We ran PBEsol on Nb₃V₃RhGa (No. 146) and found that its volume per atom is 15 Å3/atom.
We ran LDA on MoReTe4 (P-6m2) and found that its average DOS within approximately ±0.2 eV of the Fermi level is 0.674 states/eV per atom.
We ran r²SCAN on As3Al2N3P2 (Cm) and found that its ρ is 3.741 g cm⁻³, its average nearest-neighbor distance is 1.979 angstrom, its unit-cell parameter a is 20.53 angstrom, its b is 3.282 angstrom, its length of lattice vector c is 5.065 angstrom and its lattice angle β of the conventional cell is 95.42 deg.
We ran PBEsol on ZrGe₂Si₃N₈ (No. 9) (remark: without LO-TO splitting) and found that its highest phonon wavenumber at q = 0 (without LO–TO splitting) is 1002 1/cm.
When Ba₂AsTaO₆ (No. 225) is calculated with HSE06, the onset energy of strong light absorption (abs. coeff. 10/μm) is 3.798 eV, the reflectance (589 nm) is 16.75 %, the n(589 nm) is 2.385, the absorption index k at 589 nm is 0.000, the n(193 nm) is 2.767 and the absorption index k at 193 nm is 1.609.
When BeAg₂GeTe₃S (No. 1) (constrained to the BeAg₂SnTe₃S lattice) is calculated with PBEsol, the onset energy of strong light absorption (abs. coeff. 10/μm) is 1.058 eV, the reflectance (589 nm) is 28.27 %, the n(589 nm) is 2.951, the absorption index k at 589 nm is 0.920, the n(193 nm) is 1.598 and the absorption index k at 193 nm is 1.968.
We ran optB88-vdW on C₁₀H₈Br₂Cl₂N₂Pt (No. 2) (pressure: 4 GPa) and found that its volume per atom is 11 Å3/atom. Measurements on C10H8Br2Cl2N2Pt (P-1) at ambient pressure find a volume of 13.07 Å³/atom (150 K, diffraction).
When Ni4Co2AuIn3 (Pm) (+0.75% biaxial strain in the (001) plane) is calculated with PBEsol, the volume per atom is 15 Å3/atom.
We ran r²SCAN on In₆PAs₅ (No. 21) and found that its volume per atom is 28 Å3/atom.
When Cs₃Rb₂CuSbAs (No. 160) is calculated with PET-OMat-S (machine-learned potential), the lowest Γ-point phonon frequency excluding acoustic modes (imaginary reported as negative) is 33.33 1/cm.
We ran r²SCAN on Hf₄CB (No. 109) and found that its volume per atom is 17 Å3/atom.
When Os₃Pd₄ (No. 12) is calculated with PET-OMat-S (machine-learned potential) (remark: without LO-TO splitting), the highest phonon wavenumber at q = 0 (without LO–TO splitting) is 222 1/cm.